Na3BiSe4 (I-43m, cubic) by HSE06 => calculated least direct gap 0.76 eV, calculated band gap with spin-orbit coupling 0.79 eV
K2ZnNiO4 (P2/c, monoclinic) by HSE06 => calculated least direct gap 2.56 eV
gallium oxyhydroxide (GaO(OH)) (P63mc, hexagonal) by HSE06 => calculated least direct gap 5.45 eV [experiment: GaO(OH) (Pnma): band gap = 4.9 eV (nanostructure, UV-vis absorption)]
tetragonal BiOI (P4/nmm) by HSE06 => calculated least direct gap 2.64 eV [experiment: smallest direct gap = 1.94 eV (298 K, optical absorption)]
kyawthuite (bismuth antimonate) by HSE06 => calculated least direct gap 4.39 eV, calculated band gap with spin-orbit coupling 4.06 eV, density 8.25 g/cm³, energy above competing phases -67 meV/atom
SnSi5 (C2/m, monoclinic) by HSE06 => calculated least direct gap 1.14 eV, calculated band gap with spin-orbit coupling 0.88 eV
Al2TeO6 (P42/mnm) by HSE06 => calculated least direct gap 4.23 eV, calculated band gap with spin-orbit coupling 4.24 eV
SrCa2Al6C6 (Pnma, orthorhombic) by HSE06 => calculated least direct gap 2.11 eV
ZnAlPSe (R3m) by HSE06 => calculated least direct gap 3.17 eV, calculated band gap with spin-orbit coupling 2.81 eV
ScGaO3 (C2/m, monoclinic) by HSE06 => calculated least direct gap 5.33 eV, calculated band gap with spin-orbit coupling 5.33 eV
defect chalcopyrite mercury thiogallate by HSE06 => calculated least direct gap 2.66 eV, calculated band gap with spin-orbit coupling 2.63 eV [experiment: smallest direct gap = 2.84 eV (thiogallate, 300 K, optical), band gap = 2.84 eV]
InAlTe2 (C2/c, monoclinic) by HSE06 => calculated least direct gap 0.74 eV
LiBaCuSiTe4 (I-4, tetragonal) by HSE06 => calculated least direct gap 1.29 eV, calculated band gap with spin-orbit coupling 1.29 eV, density 5.00 g/cm³, energy above competing phases 16 meV/atom
Na2MgSnS4 (P2/m, monoclinic) by HSE06 => calculated least direct gap 1.87 eV, calculated band gap with spin-orbit coupling 1.63 eV
LiMg2InTe4 (Pmn21, orthorhombic) by HSE06 => calculated least direct gap 2.72 eV
CsRbLiGaAs2 (Cmce, orthorhombic) by HSE06+D3 => calculated least direct gap 1.59 eV, calculated band gap with spin-orbit coupling 1.44 eV, density 4.79 g/cm³, energy above competing phases 9 meV/atom
Ca2PbSnSi2O10 (P-1, triclinic) by HSE06 => calculated least direct gap 4.14 eV
KBaTiTaO6 (R3m, rhombohedral) by r²SCAN => calculated least direct gap 2.61 eV
aluminum monoxycarbide (Al2CO) (Pna21, orthorhombic) by HSE06 => calculated least direct gap 4.42 eV
Sr3WO6 (R-3) by r2SCANh => calculated least direct gap 4.57 eV, density 6.07 g/cm³, energy above competing phases 26 meV/atom
MgHfTa2O8 (C2/c, monoclinic) by HSE06 => calculated least direct gap 5.92 eV, density 8.32 g/cm³, energy above competing phases -5 meV/atom
ZnSnP2 (C2) by HSE06 => calculated least direct gap 1.29 eV, calculated band gap with spin-orbit coupling 1.17 eV [experiment: ZnSnP2 (I-42d): band gap = 1.66 eV; ZnSnP2 (chalcopyrite, I-42d): band gap = 1.45 eV (300 K, direct, undoped)]
Cu2SiO3 (Cmc21, orthorhombic) by B3LYP => calculated least direct gap 3.23 eV, density 4.19 g/cm³, energy above competing phases 124 meV/atom
Y3ReO7 (C2221, orthorhombic) by HSE06 => calculated least direct gap 1.86 eV